DFT results

Formula, Symmetry, Theory, Result, observed
Hg3HfTe2F6, P-3m1, r2SCAN+rVV10, electron density of states mass 0.85 m_e; effective density of conduction states at 300 K 2e+19 per cm³; distance to the next conduction band 1.06 eV; hole mass 1.4 m_e; hole density of states mass 3.0 m_e; effective density of valence states at 300 K 1.3e+20 per cm³, -
CaV(AsO4)2, "C2/m, no. 12", r2SCAN+U, electron density of states mass 5.6 m_e; effective density of conduction states at 300 K 3.3e+20 per cm³; distance to the next conduction band of its spin 0.20 eV; hole mass 8.3 m_e; hole density of states mass 9.2 m_e; effective density of valence states at 300 K 7e+20 per cm³, -
Na5FeF8, "Cmmm, no. 65", r2SCAN+U, electron density of states mass 39 m_e; effective density of conduction states at 300 K 6.1e+21 per cm³; distance to the next conduction band of its spin 0.00 eV; distance to the conduction bottom of the other spin 2.63 eV; hole mass 21 m_e; hole density of states mass 11 m_e, -
SrTiSi2O7, "C2, no. 5", r2SCAN, electron density of states mass 16 m_e; effective density of conduction states at 300 K 1.6e+21 per cm³; distance to the next conduction band 0.21 eV; hole mass 2.9 m_e; hole density of states mass 3.2 m_e; effective density of valence states at 300 K 1.5e+20 per cm³, -
Rb4Ca3F10, "I4/mmm, no. 139", r2SCAN, electron density of states mass 0.61 m_e; effective density of conduction states at 300 K 1.2e+19 per cm³; distance to the next conduction band 0.48 eV; hole mass 15 m_e; hole density of states mass 15 m_e; effective density of valence states at 300 K 1.5e+21 per cm³, -
ordered Ba0.75Sr0.25O, "Cmmm, no. 65", r2SCAN, electron density of states mass 0.65 m_e; effective density of conduction states at 300 K 1.3e+19 per cm³; distance to the next conduction band 0.08 eV; hole mass 1.0 m_e; hole density of states mass 3.3 m_e; effective density of valence states at 300 K 1.5e+20 per cm³, -
KNaAgPS4, "I-4, no. 82", r2SCAN, electron density of states mass 1.3 m_e; effective density of conduction states at 300 K 3.8e+19 per cm³; distance to the next conduction band 1.07 eV; hole mass 1.4 m_e; hole density of states mass 1.3 m_e; effective density of valence states at 300 K 3.9e+19 per cm³, -
RbYbSb, "P4/nmm, no. 129", r2SCAN+rVV10, electron density of states mass 1.1 m_e; effective density of conduction states at 300 K 2.9e+19 per cm³; distance to the next conduction band 0.00 eV; distance to the next valence band 0.00 eV, -
Ba2OS, "Pnma, no. 62", r2SCAN+rVV10, electron density of states mass 0.55 m_e; effective density of conduction states at 300 K 1e+19 per cm³; distance to the next conduction band 0.11 eV; hole mass 3.4 m_e; hole density of states mass 4.4 m_e; effective density of valence states at 300 K 2.3e+20 per cm³, -
K2Pb2US6, "C2/m, no. 12", r2SCAN+rVV10, electron density of states mass 33 m_e; effective density of conduction states at 300 K 4.7e+21 per cm³; distance to the next conduction band 0.23 eV; hole mass 1.0 m_e; hole density of states mass 3.1 m_e; effective density of valence states at 300 K 1.4e+20 per cm³, -
chalcopyrite copper gallium telluride, "I-42d, no. 122", r2SCAN+rVV10, electron density of states mass 0.088 m_e; effective density of conduction states at 300 K 6.6e+17 per cm³; distance to the next conduction band 0.61 eV; hole mass 0.43 m_e; hole density of states mass 0.73 m_e; effective density of valence states at 300 K 1.6e+19 per cm³, "CuGaTe2 (I-42d): hole mass 0.65 m_e (powder, doped, 300 K, density-of-states mass from measured Seebeck and Hall data)"
Tl2Zn3TcF12, "R-3m, no. 166", r2SCAN, electron density of states mass 8.7 m_e; effective density of conduction states at 300 K 6.4e+20 per cm³; distance to the next conduction band of its spin 0.05 eV; distance to the conduction bottom of the other spin 1.16 eV; hole mass 21 m_e; hole density of states mass 19 m_e, -